DFT results

crystal	space group	system	functional	result	experiment
Ni₂In₃	P3̄m1	-	HSE06	E_form -0.26 eV/atom	formation enthalpy = -103.6 kJ/mol (298.15 K, experimental value quoted from Schmid)
ordered Cd₀.₅Zn₀.₂₅Hg₀.₂₅S	Pc	(2,2) superlattice	mBJ	effective mass of electrons 0.23 m0	-
Mg2CoCd3	R-3m	-	HSE06	DOS near E_F (about ±0.4 eV) 0.238 states/eV per atom; spin polarization ratio near the Fermi energy -9.12 %; largest atomic spin magnetic moment 1.975 μ_B	-
Ti2Cr	I4/mmm	-	r²SCAN	V/N 15.1 Å3/atom	-
Ta₅Mn	Cmmm	-	SevenNet-l3i5 (machine-learned potential)	V/N 17.2 Å3/atom	-
AgAu	Pbcm	2 + 2 superlattice	PBEsol	DOS near E_F (about ±0.4 eV) 0.295 states/eV per atom; Poisson's ratio (Hill) 0.387; polycrystalline longitudinal sound velocity 3.553 km/s; transverse acoustic velocity v_T in polycrystalline form 1.525 km/s; elastic-constant Debye temperature T_D 200.1 K	-
AuInGeSe₂S₂	C2	(1,1) superlattice	r²SCAN	hole conductivity effective mass (directional harmonic mean) 0.260 m0	-
Hf₂CuPd	P4mm	(1,1) superlattice	MN12-SX	theoretical energy gap 0.00 eV	-
orthorhombic Ti₃Sn	-	-	r²SCAN	theoretical energy gap 0.00 eV	-
ZrTiS2	Pmmn	2 + 2 superlattice	r²SCAN	theoretical energy gap 0.00 eV	-
SrAsH	R3m	-	MACE-MPA-0 (machine-learned potential)	second-order elastic constant C44 31.23 GPa; Poisson's ratio (Hill) 0.263; polycrystalline longitudinal sound velocity 4.212 km/s; transverse acoustic velocity v_T in polycrystalline form 2.390 km/s; elastic-constant Debye temperature T_D 280.0 K	-
CoAlGe	P4/nmm	-	SOGGA11	theoretical energy gap 0.00 eV	-